* arsenopyrite (iron arsenide sulfide), (001) facet, 7.9 Å film: GGA-PBEsol (remark: doubtful) mean distance to the nearest neighbour 2.171 Å, distance between the film's outermost nuclei 6.072 Å, shortest distance between two atoms 2.095 Å
* HfMoC (hafnium molybdenum carbide) (Pnma), neutral missing Mo atom (v$_\text{Mo}$), 24-atom cell, from the pure elements: MACE-MPA-0 (machine-learned potential) formation energy 3.12 eV
* Si$_2$CGe (P-4m2), neutral interstitial C (C$_\text{i}$), 32-atom cell: GGA-PBE density of states within about 0.4 eV of the Fermi level 0.195 states/eV per atom
* IrNiGaBi intermetallic (Pmn2$_1$), (010) facet, 10.5 Å film: WC density of states within about 0.2 eV of the Fermi level 0.647 states/eV per atom
* titanium(IV) oxide-II: r2SCAN+rVV10 calculated widest gap near the Fermi level 2.957 eV, calculated gap between filled and empty levels 2.957 eV [experiment: TiO2 (Pbcn): band gap 3.18 eV (powder, nanostructure, valence-loss EELS and UV-VIS diffuse reflectance)]
* Al$_2$B$_4$N$_3$P$_3$ (Cm): PET-OMAD-S (machine-learned potential) volume 13.0 Å³/atom
* SnZnSeTe (R3m), neutral missing Zn atom (v$_\text{Zn}$), 28-atom cell: PBE+D3(BJ) mean outward shift of the defect site's first shell of neighbours -0.538 Å, largest shift of a host atom 1.353 Å
* Na$_2$SiO$_3$ (disodium metasilicate) (Cm), neutral missing Si atom (v$_\text{Si}$), 36-atom cell, from the pure elements: GGA-PBEsol (remark: doubtful: it relaxed to a cell whose proportions differ from the given one's by over 8%) formation energy 11.70 eV
* Ni$_2$MgSn intermetallic (Fm-3m): r²SCAN formation energy -0.23 eV/atom
* ZnSnS$_2$ (zinc tin sulfide) (R3m), isolated sheet, 1 layer: rev-vdW-DF2 calculated band gap 1.70 eV
* ScInGe$_2$O$_7$ (C2): GGA-PBEsol density 4.952 g/cm³, mean distance to the nearest neighbour 1.818 Å, lattice constant a 6.622 Å, lattice constant b 8.773 Å, lattice constant c 4.933 Å, β of the conventional cell 102.6 °
* Si$_4$GeC$_3$ (P3m1): rev-vdW-DF2 (remark: doubtful: it includes the strain energy of another functional's geometry) energy of mixing from SiC and SiGe in the P63mc structure 236.1 meV/atom
* SnGeSiN$_4$ (P2$_1$/m): r²SCAN lattice constant a 8.094 Å, lattice constant b 3.120 Å, lattice constant c 8.196 Å
* TaNbAsP (Imm2): GGA-PBEsol bulk modulus 196 GPa
* CSi$_3$ (P-4m2), neutral Si-on-C antisite defect (Si$_\text{C}$), 32-atom cell: GGA-PBEsol density of states within about 0.4 eV of the Fermi level 0.131 states/eV per atom
* TiWTa$_4$Al$_{18}$ intermetallic (Cmmm): r²SCAN formation energy -0.35 eV/atom
* CoNiSi$_4$ (cobalt nickel silicide) (P4/mmm): PET-OMat-S (machine-learned potential) volume 12.9 Å³/atom
* SiGe$_7$ (R3m), neutral missing Ge atom (v$_\text{Ge}$) (site 2 of 3), under +1.6% of biaxial strain in the (111) plane, 32-atom cell, Si-rich: SevenNet-l3i5 (machine-learned potential) formation energy 1.87 eV
* wurtzite SiGe(10-10) surface (P6$_3$mc), 6.8 Å film, hydrogen-capped: GGA-PBE calculated band gap 1.06 eV [experiment: Si0.5Ge0.5 (alloy, amorphous): optical gap 1.43 eV (film, hydrogenated a-Si,Ge:H, about 50 at.% Ge, magnetron sputtered, Tauc plot)]
* Si$_2$GeSn(11-20) surface (R3m), 6.2 Å film, hydrogen-capped: GGA-PBEsol (remark: doubtful: it includes the strain energy of another functional's geometry) surface energy relative to the bulk and H2 molecules 0.173 J/m²
* PtPdNi2 (Pmmm), (110) surface, 8.7 Å film: LDA calculated band gap 0.00 eV
* BaAl4 (I4/mmm), (100) surface, 6.8 Å film: GGA-PBEsol mean distance to the nearest neighbour 2.850 Å, distance between the film's outermost nuclei 4.809 Å, shortest distance between two atoms 2.663 Å
* ZrTiN (zirconium titanium nitride) (Pmn2$_1$): LDA lowest optical phonon at the zone centre (negative if imaginary) 61.42 cm⁻¹
* MgTiN2 (Pnma), (001) surface, 3.6 Å film: PBE+rVV10L (remark: doubtful: it includes the strain energy of another functional's geometry) surface energy 1.50 J/m2
* wurtzite zinc monoselenide, neutral missing Se atom (v$_\text{Se}$), 36-atom cell: GGA-PBEsol calculated widest gap near the Fermi level 1.494 eV, calculated gap between filled and empty levels 1.494 eV [experiment: undoped ZnSe (wurtzite, P63mc): band gap 2.8 eV (0 K, direct)]
* GeSiN2O (Cm): GGA-PBEsol formation energy -1.22 eV/atom
* Be$_2$Mn intermetallic (P6$_3$/mmc), neutral missing Be atom (v$_\text{Be}$) (site 1 of 2), 36-atom cell, Be-rich: GGA-PBEsol formation energy 1.98 eV
* hexagonal close-packed titanium: LDA density of states within about 0.2 eV of the Fermi level 1.089 states/eV per atom, mean Fermi velocity 2.721 10⁵ m/s
* Sc$_2$InN$_3$ (scandium indium nitride) (I4/mmm), (110) facet, 9.2 Å film: GGA-PBE electron affinity 2.97 eV
* Ce$_2$ZrS$_6$ (cerium zirconium sulfide) (P-3m1), neutral missing Ce atom (v$_\text{Ce}$), 36-atom cell, from the pure elements: GGA-PBEsol formation energy 8.17 eV
* VSe$_2$ (vanadium(IV) selenide), As at the Se position (As$_\text{Se}$) in a sheet, 12.5% As: PW91 density of states within about 0.4 eV of the Fermi level 0.566 states/eV per atom, spin polarisation near the Fermi level 41.79 %, net spin moment of the cell 3.478 μB, largest spin moment on one atom 1.182 μB
* anatase HfO2 (I41/amd), (110) surface, 7.1 Å film: LDA (remark: doubtful: it includes the strain energy of another functional's geometry) surface energy 2.03 J/m2